{"compound": "GaHf2Sb3", "space_group": "P-4m2", "method": "HSE06 with spin-orbit coupling", "theoretical energy band gap [eV]": 0.0}
{"compound": "Co7Fe3(010) slab", "space_group": "C2/m", "method": "r2SCAN meta-GGA", "surface energy [J m⁻²]": 2.5}
{"compound": "MgLiH3", "space_group": "R3c", "method": "r2SCAN meta-GGA", "formation enthalpy [eV atom⁻¹]": -0.3}
{"compound": "AlInN2", "space_group": "Pmc21", "method": "AFQMC on cohesion (against r2SCAN)", "cohesive energy correction ΔE_coh from AFQMC [eV atom⁻¹]": 0.08}
{"compound": "CdHfO3", "space_group": "Pnma", "method": "r2SCAN meta-GGA", "cell volume per atom [Å3/atom]": 12}
{"compound": "AlGaCu2S4", "space_group": "I-4", "method": "r2SCAN meta-GGA", "mass density [g/cm^3]": 3.96, "E_compound − E_competing phases [meV/atom]": 1, "cohesive energy [eV atom⁻¹]": 4.09}
{"compound": "ZrHf5C4(001) slab", "space_group": "C2/m", "method": "r2SCAN meta-GGA", "vacuum work function [eV]": 3.3}
{"compound": "InCu3(0001) slab", "space_group": "P63/mmc", "method": "r2SCAN meta-GGA", "surface energy [J m⁻²]": 1.2}
{"compound": "MgSiAsP(110) slab", "space_group": "I212121", "method": "r2SCAN+rVV10", "surface energy [J m⁻²]": 0.9}
{"compound": "monoclinic ScBiO3", "method": "r2SCAN+rVV10", "mass density [g/cm^3]": 7.40, "E_compound − E_competing phases [meV/atom]": 19, "cohesive energy [eV atom⁻¹]": 5.67}
{"compound": "Al2Ca5Si3O14", "space_group": "P1", "method": "r2SCAN meta-GGA", "K0 [GPa]": 70}
{"compound": "Y3Cu2", "space_group": "P4/mbm", "system": "(310) surface", "method": "r2SCAN meta-GGA", "surface energy [J m⁻²]": 1.1}
{"compound": "Rb4As2S5", "space_group": "Cc", "method": "r2SCANh", "cell volume per atom [Å3/atom]": 34}
{"compound": "chalcopyrite AlAgTe2", "method": "HSE06 hybrid DFT", "theoretical energy band gap [eV]": 2.1, "observed": "band gap = 2.3 eV"}
{"compound": "Al3V8", "space_group": "C2/m", "method": "r2SCAN meta-GGA", "max. atomic moment [μB]": 0.82, "saturation magnetic polarisation Js [T]": 0.00, "magnitude of the spin polarization at the Fermi level [%]": 0.00, "energy change from FM to the most stable non-FM ordering [meV per magnetic atom]": -9}
{"compound": "Ca3P2", "space_group": "P-3m1", "method": "r2SCAN meta-GGA", "formation enthalpy [eV atom⁻¹]": -1.3, "observed": "Ca3P2 (phase not stated): formation enthalpy = -120 kcal/mol"}
{"compound": "Pt3U(10-13) slab", "space_group": "P63/mmc", "method": "r2SCAN meta-GGA", "vacuum work function [eV]": 4.4}
{"compound": "Co2MnGe", "space_group": "Pmn21", "method": "r2SCAN meta-GGA", "mass density [g/cm^3]": 8.26, "E_compound − E_competing phases [meV/atom]": 161, "cohesive energy [eV atom⁻¹]": 4.25, "Fermi-level density of states [per eV per atom]": 0.55}
{"compound": "ZrSe5", "space_group": "Cmcm", "method": "r2SCAN+rVV10", "shear modulus G [GPa]": 14, "elastic modulus (E) [GPa]": 36}
{"compound": "TiTa4", "space_group": "R-3m", "method": "r2SCAN meta-GGA", "remark": "the magnetic order is undecided", "max. atomic moment [μB]": 0.33, "saturation magnetic polarisation Js [T]": 0.06, "magnitude of the spin polarization at the Fermi level [%]": 4, "energy change from FM to the most stable non-FM ordering [meV per magnetic atom]": 3}
{"compound": "CuY3GeSe7", "space_group": "P63", "method": "HSE06 hybrid DFT", "theoretical minimum vertical gap between the valence and conduction bands [eV]": 2.06}
{"compound": "Co5Mn(010) slab", "space_group": "Cmmm", "method": "r2SCAN meta-GGA", "vacuum work function [eV]": 4.7}
{"compound": "MgLi4N2", "space_group": "Immm", "method": "r2SCAN meta-GGA", "formation enthalpy [eV atom⁻¹]": -0.4}
{"compound": "Bi14O24S", "space_group": "Cm", "method": "r2SCAN+rVV10", "formation enthalpy [eV atom⁻¹]": -1.4}